DFT results

CaNiCo$_2$O$_6$ (space group C2/m, #12) was studied in r²SCAN+rVV10, where its density equals 4.76 g/cm³, its energy above competing phases equals -24 meV/atom and its cohesive energy equals 5.16 eV/atom.

InSi$_2$P (space group Pmn2$_1$, #31) was studied in DD-RSH-CAM with spin-orbit coupling, where its computed band gap equals 1.34 eV.

TiNbN$_2$ (space group P6$_3$/mmc, #194) was studied in DFT (r2SCAN), where its density equals 6.94 g/cm³, its energy above competing phases equals 43 meV/atom, its cohesive energy equals 6.76 eV/atom and its states at Fermi level equals 0.56 per eV per atom.

Within hybrid DFT (HSE06), MgPtTeO$_6$ (space group P4$_2$nm, #102) is found to have a computed band gap of 2.42 eV.

Within a fit to the RPA's screening (on r²SCAN's bands), In$_5$Ge$_5$Si$_5$AsP$_4$ (space group Pmn2$_1$, #31) is found to have an inverse range of the screening of 1.19 Å⁻¹.

Ag$_2$MgGeS$_4$ (space group I$\bar{4}$2m, #121) was studied in GLLB-SC, where its computed excess of the least direct gap over the band gap in GLLB-SC equals 0.00 eV.

CsCu$_2$Br$_3$ (space group Cmcm, #63) was studied in hybrid DFT (HSE06), where its computed band gap equals 3.09 eV. In experiments on it, the optical gap is 3.89 eV (powder, photoluminescence excitation peak at room temperature).

Cs$_2$RbSrSiS$_4$Br (space group P2$_1$/c, #14) was studied in hybrid DFT (HSE06), where its computed least direct gap equals 4.24 eV and its computed band gap with spin-orbit coupling equals 4.23 eV.

Within DFT (r2SCAN), AlRhO$_3$ (space group P6$_3$/mmc, #194) is found to have a computed least direct gap of 2.34 eV.

TlPbBi$_2$NiNb$_3$O$_{13}$ (space group P1, #1) (temperature: 300) was studied in Boltzmann equation in PET-OMat, on a structure that the potential relaxed and DFT didn't, where its mean width of the phonons, as a share of their frequency, at 300 K by the Boltzmann equation in a learned potential equals 4.39 %, its share of the lattice thermal conductivity that is tunnelling between modes at 300 K by the Boltzmann equation in a learned potential equals 43.58 %, its share of the heat-carrying phonons' scattering that is by four-phonon collisions at 300 K by the Boltzmann equation in a learned potential equals 13.4 % and its free path beyond which half of the heat is carried at 300 K by the Boltzmann equation in a learned potential equals 3.4 nm.

Within r²SCAN+rVV10, MgSi2H2Br2 (space group R-3m) is found to have a formation energy of -0.70 eV/atom.

Ca₆PbN₂Se (space group Fm3̄m) (temperature: 600, bands: hse06, carriers: holes, doping: 19) was studied in strained cells' stresses (r²SCAN+rVV10), where its longitudinal modulus, as AMSET was given it equals 132 GPa.

Within r²SCAN, from the Fermi surface, Y$_2$TiN$_3$ (space group P6$_3$/mmc, #194) is found to have a mean plasma frequency of 3.54 eV.

NaCaSnCl$_5$ (space group Cm, #8) was studied in r²SCAN+rVV10, where its density equals 2.63 g/cm³, its energy above competing phases equals 79 meV/atom and its cohesive energy equals 3.64 eV/atom.

Ca$_8$Cr$_3$RhV$_4$O$_{24}$ (space group P$\bar{1}$, #2) was studied in r²SCAN+U, where its volume equals 10.7 Å³/atom.

NaYCd$_2$Te$_4$ (space group P$\bar{3}$m1, #164) was studied in r²SCAN+rVV10, where its bulk modulus equals 35 GPa.

KBeAlAsP (space group Imm2) was studied in r²SCAN+rVV10, where its formation energy equals -0.63 eV/atom.

Within hybrid DFT (HSE06), CuGa$_2$AsSe$_2$ (space group I$\bar{4}$m2, #119) is found to have a lattice thermal conductivity in its best direction at 300 K by the Boltzmann equation in HSE06 of 9.78 W/(m K).

Within derived from AMSET without the carriers' screening of phonons (r²SCAN's bands fitted to HSE06's, with spin-orbit coupling), and from the phonons' Boltzmann equation (r²SCAN), Ag$_2$ZnSnTe$_4$ (space group I$\bar{4}$, #82) (temperature: 300) is found to have a peak figure of merit with holes at 600 K for the lattice scaled from 300 K of 0.94.

YZrSi$_2$O$_3$N$_3$ (space group Cc, #9) was studied in DFT (r2SCAN), where its volume equals 11.7 Å³/atom.

A (10$\bar{1}$0) slab of Zr$_2$NbC$_3$ (space group P6$_3$/mmc, #194) was studied in DFT (PBEsol), where its surface energy equals 2.43 J/m2.

La2ZnSb4 (space group P-4m2) was studied in DFT (PBEsol), where its volume equals 27.5 Å³/atom.

A (101) slab of CsZr$_4$O$_4$(AsO$_4$)$_3$ (space group P$\bar{4}$2m, #111) was studied in DFT (r2SCAN) (remark: may be polar), where its surface energy equals 0.81 J/m2.

Within vdW-DF-cx, LuSe$_2$ (space group Immm, #71) is found to have an energy above competing phases of 25 meV/atom and a states at Fermi level of 0.31 per eV per atom.